First-principles data

| Compound | Space group | Case | Theory | Result | measured |
|---|---|---|---|---|---|
| ZrTiS6 | - | sheet | DFT-PBEsol | lattice parameter along the a axis 3.487 Å; b 4.988 Å; average nearest-neighbor distance ⟨dNN⟩ 2.296 Å; thickness d from the bottommost to the topmost atom 5.762 Å; shortest Zr–neighbor distance in the first coordination shell 2.565 Å; maximum distance from Zr to its first-shell neighbors 2.671 Å | - |
| TaFeO4 | No. 14 | - | DFT-PBE | lattice parameter along the a axis 5.623 Å; b 4.744 Å; c lattice constant 5.632 Å; crystal density 7.309 g/cc; average nearest-neighbor distance ⟨dNN⟩ 1.996 Å; β (conventional cell) 114.5 deg | - |
| Rh3V5Dy2 | No. 72 | - | DFT-PBE | lattice parameter along the a axis 10.03 Å; b 11.99 Å; c lattice constant 5.906 Å | - |
| Mn5Sr5O14 | No. 164 | - | PBE+U | lattice parameter along the a axis 5.649 Å; c lattice constant 11.72 Å | - |
| NiPtGeSi | No. 6 | (100) biaxial strain, ε = +1% | DFT-PBEsol | lattice parameter along the a axis 5.429 Å; b 3.508 Å; c lattice constant 5.934 Å; crystal density 10.42 g/cc; average nearest-neighbor distance ⟨dNN⟩ 2.363 Å; shortest Pt–neighbor distance in the first coordination shell 2.376 Å | - |
| Ga5Al3P4As4 | R3m | - | DFT-PBEsol | lattice parameter along the a axis 3.931 Å; c lattice constant 77.03 Å; crystal density 4.122 g/cc; average nearest-neighbor distance ⟨dNN⟩ 2.393 Å; shortest As–neighbor distance in the first coordination shell 2.423 Å; maximum distance from As to its first-shell neighbors 2.456 Å | - |
| stumpflite (PtSb) | - | (0001) biaxial strain, ε = -1% | DFT-r2SCAN | lattice parameter along the a axis 4.134 Å; c lattice constant 5.588 Å; crystal density 12.72 g/cc; average nearest-neighbor distance ⟨dNN⟩ 2.765 Å; shortest Sb–neighbor distance in the first coordination shell 2.765 Å; maximum distance from Sb to its first-shell neighbors 2.765 Å | unstrained PtSb (NiAs type, P63/mmc): a = 4.138, c = 5.471 Å |
| TiBaTe2H2 | No. 25 | (100) biaxial strain, ε = +1.5% | DFT-PBE | lattice parameter along the a axis 3.817 Å; b 4.264 Å; c lattice constant 7.699 Å; crystal density 5.862 g/cc; average nearest-neighbor distance ⟨dNN⟩ 2.368 Å; shortest H–neighbor distance in the first coordination shell 1.812 Å | - |
| Cr6Cd4O13 | No. 217 | - | PBE+U | lattice parameter along the a axis 9.098 Å | - |
| Mo5W3N8 | No. 156 | - | DFT-r2SCAN | lattice parameter along the a axis 2.850 Å; c lattice constant 22.97 Å; crystal density 11.75 g/cc; average nearest-neighbor distance ⟨dNN⟩ 2.154 Å; shortest W–neighbor distance in the first coordination shell 2.125 Å; maximum distance from W to its first-shell neighbors 2.258 Å | - |
| TiZnLi2H8 | No. 2 | ε_[001] = -1.5%, uniaxial | DFT-PBEsol | lattice parameter along the a axis 5.300 Å; b 5.730 Å; c lattice constant 7.135 Å; crystal density 2.310 g/cc; average nearest-neighbor distance ⟨dNN⟩ 1.752 Å; shortest H–neighbor distance in the first coordination shell 1.581 Å | - |
| SnHfO4 | No. 164 | (0001) biaxial strain, ε = +2% | PBE+D3(BJ) | lattice parameter along the a axis 3.289 Å; c lattice constant 9.078 Å; crystal density 7.052 g/cc; average nearest-neighbor distance ⟨dNN⟩ 2.128 Å; shortest Sn–neighbor distance in the first coordination shell 2.138 Å; maximum distance from Sn to its first-shell neighbors 2.138 Å | - |
| Bi2Mg2Yb | No. 164 | - | DFT-PBE | lattice parameter along the a axis 4.768 Å; c lattice constant 7.652 Å; crystal density 7.049 g/cc; average nearest-neighbor distance ⟨dNN⟩ 3.012 Å; shortest Bi–neighbor distance in the first coordination shell 2.943 Å; maximum distance from Bi to its first-shell neighbors 3.292 Å | a = 4.732, c = 7.652 Å (single crystal, single-crystal X-ray diffraction at 200 K) |
| SnPbPF | No. 38 | - | DFT-PBEsol | lattice parameter along the a axis 3.750 Å; b 3.742 Å; c lattice constant 12.72 Å; crystal density 6.995 g/cc; average nearest-neighbor distance ⟨dNN⟩ 2.614 Å; shortest P–neighbor distance in the first coordination shell 2.499 Å | - |
| Sn3GeO8 | No. 121 | (001) biaxial strain, ε = +2.4% | DFT-PBEsol | lattice parameter along the a axis 5.072 Å; c lattice constant 10.41 Å; crystal density 6.903 g/cc; average nearest-neighbor distance ⟨dNN⟩ 1.963 Å; shortest O–neighbor distance in the first coordination shell 1.806 Å; maximum distance from O to its first-shell neighbors 2.189 Å | - |
| W3NbS5Se3 | No. 6 | (001) biaxial strain, ε = +2.25% | PBE+D3(BJ) | lattice parameter along the a axis 5.726 Å; b 3.307 Å; c lattice constant 12.21 Å; crystal density 7.483 g/cc; average nearest-neighbor distance ⟨dNN⟩ 2.462 Å; shortest Nb–neighbor distance in the first coordination shell 2.452 Å | - |